{"compound": "cubic palladium diselenide", "system": "P substitutional on Se, substitution level 1/16", "method": "GGA-PBE", "density of states within about 0.4 eV of the Fermi level [states/eV per atom]": 0.571}
{"compound": "gallium aluminum phosphide (Ga₂Al₃P₅)", "space_group": "Imm2, #44", "system": "neutral Ga antisite on the Al site (site 1 of 2), 30-atom cell, μi = μi(pure element)", "method": "GGA-PBEsol", "formation energy [eV]": 0.35}
{"compound": "copper zinc oxide (CuZnO₂)", "space_group": "P4̄m2, #115", "system": "Mn substitutional on Zn, substitution level 1/8", "method": "GGA-PBE", "density of states within about 0.4 eV of the Fermi level [states/eV per atom]": 0.458, "spin polarisation near the Fermi level [%]": -40.53, "net spin moment of the cell [μB]": 6.714}
{"compound": "Tl3VSe4", "space_group": "I-43m", "system": "I substituting for Se, 1 in 16", "method": "mBJ", "net spin moment of the cell [μB]": 1, "largest spin moment on one atom [μB]": 1.028}
{"compound": "zirconium rhenium silicide (ZrReSi)", "space_group": "P6̄2m, #189", "system": "(101̄0) facet, 6.0 Å thin film", "method": "GGA-PBEsol", "density of states within about 0.2 eV of the Fermi level [states/eV per atom]": 0.685}
{"compound": "tripotassium phosphide (K₃P)", "space_group": "P6₃/mmc, #194", "system": "(0001) facet, 5.1 Å thin film", "method": "revPBE+D3(BJ)", "theoretical band gap [eV]": 0.31}
{"compound": "lithium niobite (LiNbO₂)", "space_group": "P6₃/mmc, #194", "system": "neutral vacant O site, 32-atom cell, μi = μi(pure element)", "method": "r²SCAN", "formation energy [eV]": 6.13}
{"compound": "ZnHf₂N₃I", "space_group": "P4/mmm, #123", "method": "PET-OMat-S (machine-learned potential)", "volume [Å³ per atom]": 15.2}
{"compound": "C15 HfZn₂", "system": "Sc substitutional on Hf, substitution level 1/8", "method": "r²SCAN", "remark": "doubtful: it includes the strain energy of another functional's geometry", "substitution energy [eV]": -0.27}
{"compound": "indium aluminum phosphide (InAlP₂)", "space_group": "Pmc2₁, #26", "system": "(110) facet, 10.4 Å thin film", "method": "r²SCAN", "electron affinity [eV]": 3.77}
{"compound": "gallium monoselenide (GaSe)", "system": "2D sheet", "method": "GGA-PBEsol", "lattice constant a [Å]": 3.760, "lattice constant b [Å]": 22.16, "mean distance to the nearest neighbour [Å]": 2.449, "height between the outermost atoms [Å]": 5.300, "mean distance from Ga to its 4 nearest neighbours [Å]": 2.465}
{"compound": "intermetallic TaCu(112̄0) surface", "space_group": "R3̄m, #166", "system": "6.9 Å thin film", "method": "GGA-PBEsol", "surface energy [J/m²]": 2.21}
{"compound": "Si5Ge7N16", "space_group": "P1", "method": "SCAN", "theoretical widest gap near the Fermi level [eV]": 3.410, "theoretical gap between filled and empty levels [eV]": 3.410}
{"compound": "intermetallic Pt₂CdSn(112̄0) surface", "space_group": "P6̄m2, #187", "system": "4.1 Å thin film", "method": "LDA", "remark": "doubtful", "density of states within about 0.2 eV of the Fermi level [states/eV per atom]": 0.563}
{"compound": "intermetallic CoPt₂Ni(110) surface", "space_group": "Pmmm, #47", "system": "4.4 Å thin film", "method": "r²SCAN", "remark": "doubtful: it includes the strain energy of another functional's geometry", "surface energy [J/m²]": 1.85}
{"compound": "wurtzite aluminium antimonide(112̄0) surface", "system": "10.9 Å thin film", "method": "GGA-PBEsol", "theoretical band gap [eV]": 1.06, "measured": "bulk AlSb (phase not stated): band gap 1.6 eV (indirect, conduction minimum near X)"}
{"compound": "aluminum monophosphide (AlP)", "system": "(110) thin film, thickness ≈ 10 Å, Sb substituted for the outermost P", "method": "GGA-PBEsol", "mean distance to the nearest neighbour [Å]": 2.389, "height between the outermost atoms [Å]": 8.961, "distance from a replaced site to the nearest atom of the rest of the film [Å]": 2.564}
{"compound": "spinel zinc thiochromite", "method": "GGA-PBEsol", "net magnetic moment [μB per atom]": 0.85, "measured": "saturation moment per atom 0.8571 μB (single crystal, in a saturating field, 1.5 K, pulsed-field magnetisation)"}
{"compound": "SiGe(0001) surface", "space_group": "P6̄m2, #187", "system": "12.9 Å layer with hydrogen surface passivation", "method": "GGA-PBE", "theoretical smallest direct gap [eV]": 0.774}
{"compound": "BaCa2As2", "space_group": "Cmc21", "method": "GLLB-SC", "theoretical smallest direct gap [eV]": 2.036}
{"compound": "Zr₂Si₂SO₇", "space_group": "Cm, #8", "method": "GGA-PBE", "theoretical band gap [eV]": 2.83}
{"compound": "iron molybdenum silicide (FeMoSi₂)", "space_group": "P2₁, #4", "method": "r²SCAN+rVV10", "theoretical band gap [eV]": 0.00}
{"compound": "Si5C3", "space_group": "P-43m", "method": "Tersoff (force field)", "energy of mixing from C and Si in the Fd-3m structure [meV/atom]": 193.4}
{"compound": "gallium monotelluride (GaTe)", "space_group": "R3m, #160", "system": "2D sheet, 1L nanosheet", "method": "PBE+D3(BJ)", "ionization potential [eV]": 5.32, "measured": "GaTe (C2/m): ionisation energy 4.95 eV"}